{"compound": "C54 TiSi2", "space_group": "Fddd", "system": "(001) facet, film thickness 8.5 Å", "method": "r²SCAN", "density of states within about 0.2 eV of the Fermi level [states/eV per atom]": 0.697}
{"compound": "K2S", "space_group": "Fm-3m", "method": "GGA-PBE", "lattice constant a [Å]": 7.467, "density [g/cm³]": 1.759, "mean distance to the nearest neighbour [Å]": 3.233, "mean distance from S to its 8 nearest neighbours [Å]": 3.233, "measured": "a = 7.39 Å (fluorite, X-ray diffraction), density 1.805 g/cm³ (C1 (antifluorite))"}
{"compound": "monoclinic TiMoIr3Co3", "space_group": "Pm", "system": "ruthenium at the iridium position (Ru_Ir) (site 1 of 3), with 16.7% ruthenium", "method": "GGA-PBE", "density of states within about 0.4 eV of the Fermi level [states/eV per atom]": 0.921}
{"compound": "GaAlS3", "space_group": "C2/m", "method": "HSE06@PBE", "theoretical band gap [eV]": 2.63}
{"compound": "thortveitite-type In2Si2O7", "method": "HSEsol", "theoretical band gap [eV]": 4.60}
{"compound": "trigonal HfNbSnS6", "space_group": "P3m1", "system": "selenium at the sulfur position (Se_S) (site 5 of 6), 1 out of 24", "method": "LDA", "remark": "doubtful: it includes the strain energy of another functional's geometry", "substitution energy [eV]": 0.37}
{"compound": "cubic VFeCoGe", "space_group": "F-43m", "system": "tantalum at the vanadium position (Ta_V), 1 out of 8", "method": "WC", "density of states within about 0.4 eV of the Fermi level [states/eV per atom]": 0.686, "net spin moment of the cell [μB]": 15.69, "largest spin moment on one atom [μB]": 1.035}
{"compound": "ScGaO3", "space_group": "R3c", "method": "LDA", "remark": "doubtful: it includes the strain energy of another functional's geometry", "formation energy [eV/atom]": -3.01}
{"compound": "tetragonal WGeSi", "space_group": "I4mm", "system": "(110) facet, film thickness 9.3 Å", "method": "GGA-PBE", "density of states within about 0.2 eV of the Fermi level [states/eV per atom]": 0.617}
{"compound": "hexagonal BN", "space_group": "P-6m2", "system": "atomically thin sheet, N = 2 layers", "method": "LDA", "remark": "doubtful", "ionization potential [eV]": 6.14}
{"compound": "tetragonal Pb2MgSeTe2", "space_group": "I4mm", "system": "(110) facet, film thickness 9.4 Å", "method": "HSE06@PBE", "theoretical smallest direct gap [eV]": 1.456}
{"compound": "tetragonal InGaAl2N4", "space_group": "P-42m", "system": "mercury at the aluminum position (Hg_Al), 1 out of 8", "method": "PET-OMat-S (machine-learned potential)", "substitution energy [eV]": 5.83}
{"compound": "AuCu3-type PrPt3", "system": "(111) facet, film thickness 4.7 Å", "method": "GGA-PBEsol", "density of states within about 0.2 eV of the Fermi level [states/eV per atom]": 2.940, "spin polarisation near the Fermi level [%]": 72.82, "largest spin moment on one atom [μB]": 1.752}
{"compound": "rhombohedral TiW2B6", "space_group": "R-3m", "method": "r²SCAN", "density of states within about 0.4 eV of the Fermi level [states/eV per atom]": 0.366}
{"compound": "tetragonal AgCuIn4", "space_group": "I422", "system": "(100) facet, film thickness 6.9 Å", "method": "vdW-DF2", "remark": "doubtful: it includes the strain energy of another functional's geometry", "surface energy [J/m2]": 0.18}
{"compound": "cristobalite SiO2", "space_group": "P41212", "method": "Vashishta (force field)", "volume [Å³/atom]": 13.5, "measured": "volume 14.40 Å³/atom (338 K, diffraction)"}